Computed values

We ran PBE on InLa3N6Sc2 (P3m1, #156) and found that its theoretical energy band gap is 0.6 eV. We ran LDA (VWN) on TiMoTe4 (P-6m2) and found that its theoretical energy band gap is 0.0 eV. In experiments on O4TaY (phase not stated), the optical gap is 5.2 eV (luminescence excitation spectrum). When O4TaY (C2/m, #12) is calculated with revTPSS, the theoretical energy band gap is 3.8 eV. When BaPbTi2O6 (P4/mmm) is calculated with r2SCAN, the theoretical energy band gap is 2.2 eV. We ran PBEsol on InGa5P3As3 (P3m1) (at 4.5 GPa) and found that its theoretical energy band gap is 0.8 eV. We ran PBE on HfLa2N2Se2 (P-6m2, #187) (remark: doubtful: the gap is so narrow that the bands may be crossed or inverted) and found that its theoretical energy band gap is 0.0 eV. We ran LDA on HfO4Zr (P21/m, #11) and found that its theoretical energy band gap is 4.1 eV. We ran LDA on LiNbS2 (P3m1, #156) and found that its theoretical energy band gap is 0.0 eV. When BiKLi6O6 (R-3m, #166) (under uniaxial strain of +1.5% in the [1-100] direction, other dimensions fixed) is calculated with GLLB-SC, the theoretical energy band gap is 3.3 eV. When HfSnS3Se (P3m1) (+1.2% uniaxial strain along [1-100]) is calculated with PBE, the theoretical energy band gap is 0.5 eV. We ran PBEsol on Li4GeCO6 (C2) (at 8 GPa) and found that its theoretical energy band gap is 4.3 eV. When Ge3Ru4Si (R3, #146) ((0001) plane strained biaxially by -2.25%) is calculated with PBEsol (remark: doubtful: the gap is so narrow that the bands may be crossed or inverted), the theoretical energy band gap is 0.1 eV. Measurements on unstrained O3V2 (C2/c) find a band gap of 0.6 eV (at an unstated temperature). We ran PBEsol on corundum O3V2 (R-3c, #167) ((0001) plane strained biaxially by +1.5%) and found that its theoretical energy band gap is 0.0 eV. We ran PBEsol on IrO8Ru3 (Cmmm, #65) ((010) plane strained biaxially by -2%) and found that its theoretical energy band gap is 0.0 eV. When Na2S4SiSr (R3c) is measured, the band gap is 3.87 eV (powder, 295 K, diffuse reflectance). We ran r2SCAN on Na2S4SiSr (P-42c, #112) and found that its theoretical energy band gap is 2.7 eV. When InLi4O6V (Cm, #8) ((001) plane strained biaxially by +1%) is calculated with LAK, the theoretical energy band gap is 3.0 eV.